HSE06+D3(BJ) run on lithium chloride (LiCl) (P6_3mc), (11-20)-oriented surface, 5.9-Å-thick slab finished: electron affinity χ = 1.40 eV
PBE run on alpha-tellurium dioxide(001) slab, 5.6-Å-thick slab finished: IP = 5.48 eV
PBEsol run on NbV3O8 (Cmmm), neutral V vacancy (site 2 of 2), 24-atom cell finished: average displacement of first-nearest-neighbor atoms away from the defect site = 0.166 Å, maximum atomic displacement in the host lattice = 0.186 Å
RPBE run on MoNbAs2(10-10) slab (P-3m1), 14.4-Å-thick slab finished: mean density of states in a window of roughly ±0.2 eV centred on EF = 0.521 states/eV per atom
MACE-MPA-0 (machine-learned potential) run on W3GeSi5 (C2) finished: atomic volume = 13.7 Å3/atom
PBE run on CsTlClI (P4mm) finished: frequency of the lowest Γ-point optical mode (negative values denote imaginary frequencies) = 21.58 1/cm
PBEsol run on Mg7Ge7C2N12 (R-3), well-separated dopants finished: d_min(C–C) = 5.051 Å
PBE run on Y2ScInN4 (I-4m2) (remark: without LO-TO splitting) finished: ω_max(Γ) = 465 1/cm
EAM (force field) run on CoNi4 (C2/m) (remark: without LO-TO splitting) finished: ω_max(Γ) = 303 1/cm
PBE run on BeZnS2 (P3m1), arsenic substitutional on sulfur (AsS) (next to 3 Be and 1 Zn), doped at 1 in 18, biaxially strained by -3% in the (0001) plane finished: substitution energy = 2.87 eV
PBE run on sodium gallate (NaGaO2), nanosheet finished: cell length a = 3.342 Å, mean nearest-neighbour (NN) spacing = 1.920 Å, thickness d from the bottommost to the topmost atom = 3.150 Å, mean interatomic distance between sodium and its 3 nearest neighbouring atoms = 2.084 Å
RPBE run on CsTiICl2 (P4/mmm) (remark: doubtful: it includes the strain energy of another functional's geometry) finished: energy relative to the composition-weighted average of CsTiCl3 and CsTiI3 in their Pm-3m forms = 32.39 meV/atom
optB88-vdW run on BiInSe2Te (R3m), nanosheet, 1L (remark: doubtful) finished: IP = 6.00 eV
RPBE run on Co, (001) film, about 9 Å thick, with Cu for the outermost Co finished: mean density of states in a window of roughly ±0.2 eV centred on EF = 0.950 states/eV per atom, spin polarisation in the vicinity of the Fermi level = -66.96 %, maximum local spin moment = 1.653 μ_B
PBEsol+D3 run on alpha-Sr3P2O8, neutral vacant strontium site (VSr) (6-fold site), 52-atom simulation cell finished: total spin magnetic moment of the cell = 1.994 μ_B, maximum local spin moment = 0.132 μ_B
PBE run on NaLiBa2Pd2H6 (P-3m1) finished: CBM effective mass = 0.46 mₑ
PBE+rVV10L run on TaNb, film, in (100) orientation,, thickness ≈ 10 Å, indexed as {100} in the underlying cubic cell, Hf substituted for the outermost Nb (remark: doubtful) finished: mean density of states in a window of roughly ±0.2 eV centred on EF = 0.954 states/eV per atom
r2SCAN run on InGaS3(001) slab (C2/m), 21.0-Å-thick slab finished: IP = 5.83 eV
r2SCAN run on PdNiSi2(010) slab (Pmn2_1), 10.7-Å-thick slab finished: work function φ = 4.79 eV
LAK run on SnSi4C (P3m1), neutral vacant silicon site (VSi) (next to 3 C and 1 Si), biaxially strained by -1.6% in the (0001) plane (ordered-cell indices), supercell of 24 atoms, chemical potentials of the pure elements (remark: doubtful: it includes the strain energy of another functional's geometry) finished: formation energy = -1.09 eV
PBEsol run on Nb2MoN3 (Cmcm) finished: mean density of states in a window of roughly ±0.4 eV centred on EF = 0.343 states/eV per atom
TPSS run on 4H-tin disulfide finished: theoretical energy band gap = 1.17 eV [measured: band gap = 2.22 eV (4-layer polytype, optical absorption)]
PBEsol run on NiCu2Al (F-43m), neutral vacant copper site (VCu) (next to 4 Cu and 4 Ni), 32 atoms per supercell, pure elements as reference finished: formation energy = 1.32 eV
MACE-MPA-0+D3(BJ) (machine-learned potential) run on Bi4Sb2Te9 (C2/m) finished: frequency of the lowest Γ-point optical mode (negative values denote imaginary frequencies) = 38.05 1/cm